With PBEsol, we obtain for a neutral vacancy on the Pt sublattice (VPt) (site 1 of 2) in Ba8Pd2Pt3 in C2/m (periodic cell with 26 atoms) a density of states within about 0.4 eV of the Fermi level of 0.536 states/eV per atom.

With r²SCAN+rVV10, we obtain for the (110) Ag2CaSe4Te surface in Imma (8.5 Å thin film) an ionization potential of 4.9 eV.

Calculations on a neutral vacancy on the Mn sublattice (VMn) in CeCr4Mn3O12 in Im-3 (40-site supercell, all Δμ = 0 relative to the elemental phases) with r2SCAN (remark: not the ground state; doubtful: it includes the strain energy of another functional's geometry) yield a defect formation energy of 4.4 eV.

Calculations on the (110) Cu4MnSc5 surface in P4/mmm (4.5 Å thin film) with LDA (remark: doubtful) yield a net moment of 0.3 μB per atom.

With r2SCAN, we obtain for a Bi-on-Sn substitution (BiSn) (site 5 of 5) in ordered Si0.5Sn0.5 in Cm (substitution level 1/15) a lattice constant a of 7.436 Å, a lattice constant b of 4.289 Å, a lattice constant c of 17.47 Å, a mean distance from the doped site to its 4 nearest neighbours of 2.793 Å and a change in volume per atom of 1.585 %.

Calculations on the (100) surface of Mo2Rh2Pt5 in C2/m (16.5 Å film) with PBEsol yield a density of states within about 0.2 eV of the Fermi level of 0.938 states/eV per atom.

With r2SCAN, we obtain for C2SSbZr4 in P-6m2 a density of states within about 0.4 eV of the Fermi level of 0.367 states/eV per atom.

Calculations on a Zr-on-Hf substitution (ZrHf) in GeHfY in P4/nmm (substitution level 1/8) with HSE06 yield a density of states within about 0.4 eV of the Fermi level of 0.560 states/eV per atom.

With HSE06, we obtain for the (110) CaLaZn surface in I4mm (7.6 Å thin film) a work function of 2.8 eV.

With PET-OMat-S (machine-learned potential), we obtain for NbPRu in Pnma a volume of 14 Å³ per atom.

With PBEsol+D3, we obtain for a neutral vacancy on the S sublattice (VS) (site 5 of 6) in Cd4S6SeZn3 in R3m (42-site supercell, all Δμ = 0 relative to the elemental phases) (remark: doubtful: it includes the strain energy of another functional's geometry) a defect formation energy of 5.1 eV.

Calculations on the (110) surface of Ta3Nb5 in P4/mmm (9.3 Å film) with r2SCAN yield a mean distance to the nearest neighbour of 2.758 Å, a distance between the film's outermost nuclei of 6.886 Å and a shortest distance between two atoms of 2.720 Å.

With LDA, we obtain for the (001) AgSrTe3V surface in P2_1/m (9.4 Å thin film) a work function of 4.9 eV.

Calculations on Fe6PdPt in P4/mmm with PBEsol yield a volume of 12 Å³ per atom.

With PBEsol, we obtain for Al3GaPSb3 in R3m an energy of formation of -0.1 eV per atom.

Calculations on the (110) InNiSb surface in F-43m (10.9 Å thin film) with r2SCAN yield a mean distance to the nearest neighbour of 2.618 Å, a distance between the film's outermost nuclei of 9.006 Å and a shortest distance between two atoms of 2.525 Å.

Calculations on a W-on-vanadium substitution (W_V) in a sheet of PtSe4V (substitution level 1/6) with WC (remark: doubtful: it includes the strain energy of another functional's geometry) yield a substitution energy of 1.8 eV.

Calculations on the (100) BiPd8Pt2 surface in C2/m (13.8 Å thin film) with LDA yield a density of states within about 0.2 eV of the Fermi level of 1.289 states/eV per atom.

Calculations on a neutral vacancy on the Te sublattice (VTe) (site 1 of 6) in Mg2STe6Zn5 in R3m (periodic cell with 42 atoms) with LDA yield a calculated widest gap near the Fermi level of 0.710 eV and a calculated gap between filled and empty levels of 0.710 eV.

With MACE-MPA-0 (machine-learned potential), we obtain for C2CrSc2 in C2/m a bulk modulus of 121 GPa.

Calculations on Pb4SSe4Sn in I4/m with N12-SX yield a calculated band gap of 0.7 eV.

With HSE06, we obtain for the (110) Cd2Mn3O8 surface in C2/m (15.1 Å thin film) (remark: not the ground state) a largest spin moment on one atom of 2.787 μB.

Calculations on the (100) GaHfPdRu surface in I-4m2 (4.2 Å thin film) with HSE06 yield a density of states within about 0.2 eV of the Fermi level of 0.449 states/eV per atom.

With evGW@r²SCAN, we obtain for a Fe-on-Cu substitution (FeCu) in AlCuTe2 in I-42d (substitution level 1/8) (remark: doubtful) a calculated widest gap near the Fermi level of 1.239 eV. Experiment gives undoped AlCuTe2 (I-42d) a band gap of 2.06 eV.